Computed values

With MS2, we obtain for α-lithium iridate a spin moment per Ir atom of 0.00 μB. Measurements on it find an ordered moment of 0.4 μB (for Ir, 5.9 K, neutron powder diffraction).